Computed values

| compound | space group | system | experiment | functional | remark | result |
|---|---|---|---|---|---|---|
| Ca2O2Cl3 | C2/m | - | - | DFT-PBEsol | - | near-Fermi-level density of states (DOS, window half-width ≈ 0.4 eV) 0.431 states/eV per atom |
| Cd7Se5Te2 | R-3m | - | - | DFT-PBEsol | - | near-Fermi-level density of states (DOS, window half-width ≈ 0.4 eV) 0.252 states/eV per atom |
| LaPd2As2 | Fmmm | - | - | DFT-HSE06 | - | near-Fermi-level density of states (DOS, window half-width ≈ 0.4 eV) 0.245 states/eV per atom; highest Gamma-point phonon wavenumber of the calculated cell 249.3 cm^-1 |
| TiTa3Nb2N6 | R32 | - | - | r2SCAN+SOC | - | near-Fermi-level density of states (DOS, window half-width ≈ 0.4 eV) 0.275 states/eV per atom |
| La2PdSi3 | C2 | - | - | DFT-HSE06 | - | near-Fermi-level density of states (DOS, window half-width ≈ 0.4 eV) 0.344 states/eV per atom |
| TiFePt2 | Fmmm | - | - | DFT-PBEsol | - | near-Fermi-level density of states (DOS, window half-width ≈ 0.4 eV) 0.658 states/eV per atom; DOS spin polarization near EF -39.37 %; largest local spin magnetic moment μ_spin 2.583 μB |
| TaNb3Pt | Cmmm | - | - | DFT-PBEsol | - | near-Fermi-level density of states (DOS, window half-width ≈ 0.4 eV) 1.022 states/eV per atom; VRH shear modulus G 55.35 GPa; VRH-averaged elastic modulus E 152.6 GPa; highest Gamma-point phonon wavenumber of the calculated cell 233.0 cm^-1; mixing enthalpy with respect to Fmmm Ta4Pt and Fmmm Nb4Pt 1.818 meV/atom; polycrystalline Poisson's ratio ν (Hill average) 0.378 |
| MgZn2Al3 | P2/m | - | - | DFT (LDA) | - | near-Fermi-level density of states (DOS, window half-width ≈ 0.4 eV) 0.341 states/eV per atom |
| TiReSn2S8 | C2/m | constrained to the ZrReSn2S8 lattice | - | HSEsol+SOC | - | near-Fermi-level density of states (DOS, window half-width ≈ 0.4 eV) 0.277 states/eV per atom |
| pyrochlore Lu2V2O7 | - | under 3 GPa | Lu2V2O7 (Fd-3m) at ambient pressure: ordered moment = 0.97 μB (powder, for V, 5 K, SQUID saturation moment per V) | DFT-PBEsol | - | near-Fermi-level density of states (DOS, window half-width ≈ 0.4 eV) 0.477 states/eV per atom; DOS spin polarization near EF 97.61 %; largest local spin magnetic moment μ_spin 0.859 μB |
| Y8Si5C | I-4 | +2.4% (001) biaxial strain | - | r2SCAN+SOC | - | near-Fermi-level density of states (DOS, window half-width ≈ 0.4 eV) 0.346 states/eV per atom; strain energy per atom 14.05 meV/atom; mean in-plane stress (negative in compression) 3.769 GPa |
| ZrCo5 | F-43m | - | - | PBEsol+SOC | - | near-Fermi-level density of states (DOS, window half-width ≈ 0.4 eV) 1.418 states/eV per atom; largest local spin magnetic moment μ_spin 1.686 μB; maximum absolute m_orb over all atomic sites 0.101 μB |
| AgGe2P3 | Cm | - | - | DFT-r2SCAN | - | near-Fermi-level density of states (DOS, window half-width ≈ 0.4 eV) 0.108 states/eV per atom; highest Gamma-point phonon wavenumber of the calculated cell 403.1 cm^-1 |
| Th4Si3GeSe4 | C2/m | - | - | DFT-PBEsol | - | near-Fermi-level density of states (DOS, window half-width ≈ 0.4 eV) 0.232 states/eV per atom; VRH shear modulus G 57.37 GPa; VRH-averaged elastic modulus E 144.7 GPa; highest Gamma-point phonon wavenumber of the calculated cell 300.8 cm^-1; polycrystalline Poisson's ratio ν (Hill average) 0.261; longitudinal wave speed cL in a polycrystal 4.579 km/s |
| Y2ScRh3Ni3In3 | Imm2 | +1% (010) biaxial strain | - | DFT-r2SCAN | - | near-Fermi-level density of states (DOS, window half-width ≈ 0.4 eV) 0.646 states/eV per atom; strain energy per atom 2.013 meV/atom; mean in-plane stress (negative in compression) 1.824 GPa |
| SbAs2P9 | P1 | - | - | optB88-vdW | - | near-Fermi-level density of states (DOS, window half-width ≈ 0.4 eV) 0.186 states/eV per atom; mixing enthalpy with respect to Pm AsP3 and Pm SbP3 5.862 meV/atom |
| Ba3FeBi2O9 | P-3m1 | - | - | AM05 | - | near-Fermi-level density of states (DOS, window half-width ≈ 0.4 eV) 0.148 states/eV per atom; DOS spin polarization near EF 8.14 %; largest local spin magnetic moment μ_spin 3.532 μB |
| ZrMoTe4 | Pmmn | - | - | SCAN+rVV10 | - | near-Fermi-level density of states (DOS, window half-width ≈ 0.4 eV) 0.620 states/eV per atom |
| SrZnHgAl2 | Cmcm | - | - | DFT-r2SCAN | - | near-Fermi-level density of states (DOS, window half-width ≈ 0.4 eV) 0.342 states/eV per atom; highest Gamma-point phonon wavenumber of the calculated cell 258.4 cm^-1; mixing enthalpy with respect to I4/mmm SrZn2Al2 and I4/mmm SrHg2Al2 -11.25 meV/atom |
| Ca2Ag3In | Cm | - | - | DFT-PBEsol | - | near-Fermi-level density of states (DOS, window half-width ≈ 0.4 eV) 0.522 states/eV per atom; highest Gamma-point phonon wavenumber of the calculated cell 190.4 cm^-1 |
| FeRuIr6 | Cmmm | - | - | r2SCAN+SOC | not the ground state | near-Fermi-level density of states (DOS, window half-width ≈ 0.4 eV) 0.846 states/eV per atom; largest local spin magnetic moment μ_spin 3.171 μB; maximum absolute m_orb over all atomic sites 0.065 μB |
| BaAg3Pb | Fmm2 | - | - | DFT-r2SCAN | - | near-Fermi-level density of states (DOS, window half-width ≈ 0.4 eV) 0.436 states/eV per atom; highest Gamma-point phonon wavenumber of the calculated cell 137.1 cm^-1 |
| ZrTiGeSi3 | C2 | - | - | DFT-PBEsol | - | near-Fermi-level density of states (DOS, window half-width ≈ 0.4 eV) 0.358 states/eV per atom; highest Gamma-point phonon wavenumber of the calculated cell 399.0 cm^-1 |
| CrIr3 | Pm-3m | - | - | DFT-PBEsol | - | near-Fermi-level density of states (DOS, window half-width ≈ 0.4 eV) 0.751 states/eV per atom; DOS spin polarization near EF 36.26 %; largest local spin magnetic moment μ_spin 1.575 μB |
| BaPd4O8 | R-3m | - | - | DFT-r2SCAN | doubtful: a missing or small moment may come from starting with too little spin, or none | near-Fermi-level density of states (DOS, window half-width ≈ 0.4 eV) 0.812 states/eV per atom |
| RbNbF3 | Pm-3m | - | - | DFT-PBEsol | doubtful: a missing or small moment may come from starting with too little spin, or none | near-Fermi-level density of states (DOS, window half-width ≈ 0.4 eV) 0.940 states/eV per atom |
| In6N3PAs2 | P31m | under 8 GPa | - | DFT-r2SCAN | - | near-Fermi-level density of states (DOS, window half-width ≈ 0.4 eV) 0.120 states/eV per atom |
| NbZr2Zn3 | P4/mmm | - | - | DFT-r2SCAN | - | near-Fermi-level density of states (DOS, window half-width ≈ 0.4 eV) 0.622 states/eV per atom; highest Gamma-point phonon wavenumber of the calculated cell 235.9 cm^-1 |
| Zr3PtSe8 | P-3m1 | at 6 GPa | - | DFT (LDA) | - | near-Fermi-level density of states (DOS, window half-width ≈ 0.4 eV) 0.220 states/eV per atom |
| Y2MnRu3Si4 | C222 | - | - | HISS | - | near-Fermi-level density of states (DOS, window half-width ≈ 0.4 eV) 0.306 states/eV per atom; DOS spin polarization near EF -9.20 %; largest local spin magnetic moment μ_spin 3.998 μB |
| Sc6In4AlGa | I4/mmm | - | - | DFT-PBEsol | - | near-Fermi-level density of states (DOS, window half-width ≈ 0.4 eV) 0.834 states/eV per atom; VRH shear modulus G 45.27 GPa; VRH-averaged elastic modulus E 113.3 GPa; highest Gamma-point phonon wavenumber of the calculated cell 298.8 cm^-1; mixing enthalpy with respect to P4/mmm Sc3In2Al and P4/mmm Sc3In2Ga 3.251 meV/atom; polycrystalline Poisson's ratio ν (Hill average) 0.251 |
| GdCo3B2 | P6/mmm | - | - | PBEsol+SOC | - | near-Fermi-level density of states (DOS, window half-width ≈ 0.4 eV) 0.634 states/eV per atom; largest local spin magnetic moment μ_spin 6.742 μB; maximum absolute m_orb over all atomic sites 0.033 μB |